r²SCAN predicts that orthorhombic rhodium germanide (cell setting with b < a < c) has a lattice constant a of 5.657 Å, a lattice constant b of 3.324 Å and a lattice constant c of 6.424 Å. As measured, RhGe (Pnma) has a = 5.704, b = 3.215, c = 6.504 Å (orthorhombic MnP-type, Pnma setting, single crystal X-ray diffraction, on the paper's own axes). DFT-LDA gives layered hexagonal AlN (layers constrained to be planar) with 25% of all cations replaced by Sc, exclusively in alternate basal planes (σ = 0, Al36Sc12N48 supercell) a lattice constant a of 3.380 Å and a lattice constant c of 4.204 Å. GGA-PBEsol gives AlN, layered hexagonal, buckling suppressed by constraint, La dopant on 8.33% of cation sites (ε_xx = ε_yy = +3% referred to the wurtzite phase's (0001) plane, one SQS realization, Al44La4N48) (remark: not checked against measurements) a lattice constant a of 3.282 Å and a lattice constant c of 4.466 Å. RPBE gives B1 niobium monocarbide a lattice constant a of 4.5039 Å. Measurements on it find a = 4.458 Å (fcc). GGA-PBEsol gives perovskite SrTiO3:Hf (3 Hf_Ti per 8 f.u.) (one SQS supercell relaxed to zero stress, P1 symmetry, pseudocubic a ≤ b ≤ c) (remark: not checked against measurements) a lattice constant a of 3.961 Å, a lattice constant b of 3.962 Å, a lattice constant c of 3.973 Å, a volume per formula unit of 62.34 Å³, a mean bond angle at the anions that join octahedra of 164.1 degrees and a largest deviation of a cell angle from 90° of 0.1 degrees. DFT-LDA predicts that wurtzite AlN with Ga on 12.5% of the cation sites and Lu on 12.5% of the cation sites (stress-free, one quasi-random Al36Ga6Lu6N48 cell) (remark: not checked against measurements) has a lattice constant a of 3.168 Å and a lattice constant c of 5.034 Å. r²SCAN gives AlN (wurtzite), Dy content 8.33% of cation sites (relaxed lattice parameters and positions (zero stress), one Al44Dy4N48 SQS, no configurational averaging) (remark: not checked against measurements) a lattice constant a of 3.169 Å and a lattice constant c of 5.034 Å. r²SCAN predicts that HfO2:Sc (Pca2₁, 6.25% cation-site substitution, 1.56% of O sites vacant for charge balance) ((001) film, -1% epitaxial strain, one Hf30Sc2O63 SQS supercell) (remark: not checked against measurements) has a lattice constant a of 5.188 Å, a lattice constant b of 4.980 Å and a lattice constant c of 5.102 Å. GGA-PBEsol gives polar orthorhombic Hf0.5Zr0.5O2 with Ge substituting for 6.25% of the cations ((001) film, -1% epitaxial strain, one Hf15Zr15Ge2O64 SQS supercell) (remark: not checked against measurements) a lattice constant a of 5.214 Å, a lattice constant b of 4.964 Å and a lattice constant c of 5.077 Å. r2SCAN+rVV10 predicts that Al0.83Sc0.17N, layered hexagonal, buckling suppressed by constraint, Y dopant on 4.17% of cation sites (relaxed lattice parameters and positions (zero stress), one Al38Sc8Y2N48 SQS, no configurational averaging) (remark: not checked against measurements) has a lattice constant a of 3.387 Å and a lattice constant c of 4.274 Å. DFT-LDA gives Ruddlesden-Popper Ca3Zr2O7 ((001) film at 0% biaxial strain, space group Cmc21, the ideal Ruddlesden-Popper cell's axes a ≤ b) (remark: not checked against measurements) a lattice constant a of 3.986 Å, a lattice constant b of 3.986 Å, a lattice constant c of 19.489 Å, a volume per formula unit of 154.85 Å³ and a mean bond angle at the anions that join octahedra of 145.2 degrees. GGA-PBEsol gives polar orthorhombic HfO2 (Pca2₁) with N on 3.12% of anion sites, charge-compensated by vacancies on 1.56% of O sites ((111) film under +2% biaxial epitaxial strain, Hf32O61N2 cell) (remark: not checked against measurements) a lattice constant a of 5.281 Å, a lattice constant b of 5.061 Å and a lattice constant c of 5.086 Å.